Calculated properties

sodium niobium oxide (NaNbO₃) in Pm-3m by GW (G0W0 from PBE) => calculated E_g (direct) 3.438 eV [experiment: NaNbO3 (Pbcm): smallest direct gap 4.45 eV (295 K, spectroscopic ellipsometry)]
gallium(II) sulfide (GaS), two-dimensional (2D) nanosheet, -1.2% biaxial strain in its plane by HSE06@PBE => calculated E_g (direct) 3.572 eV
SrZnTe₂ in P3m1, at 0.5 GPa by HSE06@PBE => calculated E_g (direct) 1.490 eV
Cs2Te3 in Cmc21 by HSE06@PBE => calculated E_g (direct) 0.972 eV
sodium hexafluoroindate (Na₃InF₆) in Fm-3m by LDA => calculated E_g (direct) 4.750 eV
Al₄P₂AsSb in Pmm2, +1.5% uniaxial strain along [100] by r²SCAN => calculated E_g (direct) 1.140 eV
In₃ScN₄ in Pm by HSE06 => calculated E_g (direct) 1.547 eV
Sr₂SnZrO₆ in Fm-3m by HSE06@PBE => calculated E_g (direct) 5.939 eV